Simulation summary

We ran a learned potential, quasi-harmonic to first order, on a structure that the potential relaxed and DFT didn't on half-Heusler ZrIrAs (F-43m) and found that its α_L (directional avg., 300 K, ML potential) is 6.2 10⁻⁶/K, its MLIP-predicted mean CLTE, 300 K to 1000 K is 6.5 10⁻⁶/K, its thermodynamic Grüneisen parameter at room temperature computed with a machine-learned interatomic potential is 1.61, its constant-volume temperature derivative of pressure at room temperature from a machine-learned force field is 3.32 MPa/K, its axial thermal expansivity along a at room temperature using a machine-learned force field is 6.2 10⁻⁶/K and its coefficient of thermal expansion in the b direction at room temperature calculated with a machine learning interatomic potential is 6.2 10⁻⁶/K.
In the lab, CuFeO2 (R-3m) shows a formation enthalpy of -127.3 kcal/mol (single crystal, 298 K). When 3R-cuprous ferrite is calculated with r2SCAN+U, the E_f is -1.27 eV/atom.
We ran r2SCAN+DMFT at 600 K on Mn2AlCr3Se8 (R-3m) and found that its DMFT magnetic-ion character of the band-edge states (lesser of the two edge values, 0 if there is no gap or a broad band defines it) is 28 %.
When NdOsBr(0001) (P-3m1) is calculated with r2SCAN+rVV10, the WF is 4.60 eV.
We ran HSE06 on lithium perchlorate (LiClO4) (Pnma) and found that its calculated E_g is 8.35 eV.
When epsilon-Ti2N (P42/mnm) is calculated with r2SCAN, the shear elastic modulus is 123 GPa and the elastic modulus (E) is 310 GPa.
We ran HSE06 on BiScO3 (C2/c) and found that its calculated smallest direct gap is 3.99 eV.
We ran the RPA on formation and cohesion (on r2SCAN's orbitals) on NbRuB3 (Cmcm) and found that its E_coh (RPA) is 6.63 eV/atom and its random-phase-approximation (RPA) formation energy is -0.57 eV/atom.
When Nb3Ni3C (Fd-3m) is calculated with r2SCAN, the magnetic moment per atom is 0.18 μB/atom.
When KSbO3 (R-3) is calculated with diffusion Monte Carlo on cohesion (with LDA's fixed nodes), the DMC cohesive energy is 4.23 eV/atom.
When WMoO4 (P-1) is calculated with HSEsol, the maximum atomic magnetic moment μ_max is 0.96 μB and the saturation magnetization is 0.00 T.
When Cu2ZnSnSe2S2(001) (Fmm2) is calculated with r2SCAN, the E_surf is 0.37 J/m².
When strontianite (SrCO3) (Pnma) is calculated with diffusion Monte Carlo on cohesion (with LDA's fixed nodes), the DMC cohesive energy is 6.03 eV/atom.
When YAM (Y4Al2O9) (P21/c) is calculated with r2SCAN, the E_f is -3.70 eV/atom.
When Ba2P2TeO9 (P-1) is calculated with r2SCAN+rVV10, the shear elastic modulus is 27 GPa and the elastic modulus (E) is 71 GPa.
We ran r2SCAN on Y2Co5B4 (Fmmm) and found that its incompressibility is 192 GPa.
When K2HfO3 (P63/mcm) is calculated with r2SCAN, the shear elastic modulus is 43 GPa and the elastic modulus (E) is 112 GPa.
When Ti4CuBi2 (I4/mcm) is calculated with r2SCAN, the maximum atomic magnetic moment μ_max is 0.86 μB, the saturation magnetization is 0.40 T, the abs(P(E_F)) is 81 % and the energy advantage of parallel spin alignment over the best alternative arrangement is 27 meV per magnetic atom.
When ScIn (P4/mmm) is calculated with r2SCAN, the mass per unit volume is 5.96 g/cc, the E_compound − E_competing phases is -62 meV atom⁻¹, the E_coh is 3.77 eV/atom and the total DOS at the Fermi energy is 0.54 per eV per atom.
We ran r2SCAN on Ti5Sn(100) (P21/m) and found that its WF is 4.26 eV.
Measurements on MgMnO3 (R-3) find a Curie-Weiss temperature of -36 K (ilmenite, dc susceptibility). We ran HSE06 fit to orders on ilmenite-type MgMnO3 (transition: Curie) and found that its Weiss temperature θ from exchange constants fitted to HSE06 spin-configuration energies is 5 K.
We ran r2SCAN+rVV10 on Cd2Ge2Sb3P(111) (C2) and found that its E_surf is 0.58 J/m².
We ran r2SCAN on Ga2Zr5N3(01-18) (R-3m) and found that its E_surf is 1.81 J/m².
Experiment gives C (Fd-3m) a smallest direct gap of 7.3 eV (ultraviolet reflectance with Kramers-Kronig analysis). We ran HSE06 on cubic diamond (carbon) and found that its calculated smallest direct gap is 6.99 eV.
We ran HSE06 on LiMnIrH6 (F-43m) and found that its calculated smallest direct gap is 4.19 eV.
When Cd2TeSe (P-4m2) is calculated with r2SCAN+rVV10, the average volume per atom is 31.4 Å^3/atom.
When Mn2V3O8 (P63) (u: 8.0, double counting: following, bands: pbesol, kelvin: 600) is calculated with PBEsol+DMFT at 600 K with U = 8 eV, paramagnetic, the DMFT-calculated electronic gap of the paramagnet is 0.6 eV, the largest persistent on-site moment along one axis in the paramagnetic DMFT solution is 4.81 μB and the maximum DMFT instantaneous local moment √⟨m_z²⟩ is 4.83 μB.
When ScPt2In (Fm-3m) is calculated with r2SCAN+rVV10, the incompressibility is 165 GPa.
We ran r2SCAN+DMFT at 600 K with a fixed double counting, paramagnetic on Y4CoTe (Pnma) and found that its DMFT-calculated electronic gap of the paramagnet is 0.0 eV, its DMFT mass enhancement 1/Z is 1.05, its DMFT Sommerfeld coefficient C_el/T per formula unit is 13.4 mJ/(mol K²), its maximum DMFT instantaneous local moment √⟨m_z²⟩ is 1.42 μB and its largest persistent on-site moment along one axis in the paramagnetic DMFT solution is 0.10 μB.
We ran derived from diffusion Monte Carlo on cohesion (with LDA's fixed nodes) and from the RPA on formation and cohesion (on r2SCAN's orbitals) on SrCaMgAs2 (Cmc21) and found that its amount by which the random phase approximation underestimates the cohesive energy is 0.16 eV/atom.
We ran r2SCAN on Ni4Ir (I4/mmm) and found that its mass per unit volume is 12.36 g/cc, its E_compound − E_competing phases is 64 meV atom⁻¹, its E_coh is 5.09 eV/atom and its total DOS at the Fermi energy is 1.34 per eV per atom.
When Ti3S (Cmcm) (no spin) is calculated with r2SCAN, the mass per unit volume is 4.86 g/cc, the E_coh is 5.17 eV/atom and the total DOS at the Fermi energy is 0.639 per eV per atom.